cubic Dy2CuAu (Fm-3m, No. 225)
functional: PBEsol+SOC
N(E) within ~0.2 eV of EF: 3.948 states/eV per atom
max. atomic spin moment ms: 4.502 μB
max. abs. orbital moment on a single atom: 2.893 μB

LiMgPtSn (F-43m)
functional: PBEsol
electron-phonon coupling constant λ: 0.324
electron mean free path at 300 K: 13.85 nm

monoclinic In2Sb2SeSTe4 (P2/m, No. 10), keeping the Bi2Sb2SeSTe4 lattice
functional: r²SCAN+D3(BJ)
lowest zone-centre optic mode frequency (negative when imaginary): -61.44 cm-1

CsRbLi2Te2 (P4mm)
functional: PBEsol
lowest zone-centre optic mode frequency (negative when imaginary): 53.15 cm-1
one-third of the trace of the high-frequency dielectric tensor: 4.724
Tr(κL)/3 at 300 K: 1.114 W/m-K
basal-plane (⊥ c) lattice thermal conductivity at T = 300 K: 1.401 W/m-K
lattice thermal conductivity parallel to c (300 K): 0.541 W/m-K
mean κ_lat of the monoisotopic crystal at T = 300 K: 1.129 W/m-K

monoclinic Sc2InAlN4 (P2/m, No. 10)
functional: HSE06
average volume per atom: 10.9 Å³ per atom

Ta3MoSi2C2 (P3m1)
functional: PBEsol
second-order elastic constant C33: 346.8 GPa
second-order elastic constant C44: 210.2 GPa
ν (Hill average): 0.288
polycrystalline longitudinal sound velocity: 5.966 km s⁻¹
polycrystalline shear wave velocity: 3.254 km s⁻¹
elastic-constant Debye temperature TD: 456.3 K

orthorhombic CrMoRu (Imma, No. 74)
functional: r²SCAN
formation energy: 0.31 eV per atom

L12 Pt3In (Pm-3m, No. 221)
functional: PBEsol
average volume per atom: 15.9 Å³ per atom
measured: volume = 15.86 Å³/atom (diffraction)

rhombohedral Mg4HgSTe4 (R3m, No. 160)
functional: HSE12
average volume per atom: 31.6 Å³ per atom

monoclinic ZnSiPSb (Cc, No. 9), (001) biaxial strain, ε = +1.5%
functional: PBEsol
strain-induced change in total energy: 3.238 meV per atom
average in-plane stress (σxx + σyy)/2 (tensile > 0): 1.509 GPa

tetragonal VTaNb (I4mm, No. 107)
functional: PBEsol
crystal density: 11.19 g cm⁻³
average nearest-neighbor distance: 2.712 Å
lattice parameter a: 3.166 Å
length of lattice vector c: 9.618 Å
average of the 14 shortest interatomic distances from the V site: 2.923 Å

tetragonal KAg2PO4 (I-42m, No. 121)
functional: PBEsol
me*: 0.39 m₀

Ga7P6Sb (R3m)
functional: SevenNet-l3i5 (machine-learned potential)
Voigt–Reuss–Hill shear modulus: 34.46 GPa
polycrystalline Young's modulus (Hill): 88.34 GPa
second-order elastic constant C11: 119.9 GPa
second-order elastic constant C12: 45.75 GPa
second-order elastic constant C13: 38.01 GPa
second-order elastic constant C33: 123.6 GPa

trigonal SnPt2S4Se2 (P3m1, No. 156), ε_[1-100] = +3%, uniaxial
functional: r²SCAN+D3(BJ)
remark: without LO-TO splitting
top zone-centre optical mode: 337 cm-1

tetragonal NbW4 (I4/m, No. 87)
functional: PBEsol
lowest zone-centre optic mode frequency (negative when imaginary): 144.4 cm-1

zinc-blende BeS (F-43m), -2% biaxial strain in the (111) plane
functional: r²SCAN
strain-induced change in total energy: 9.113 meV per atom
average in-plane stress (σxx + σyy)/2 (tensile > 0): -5.121 GPa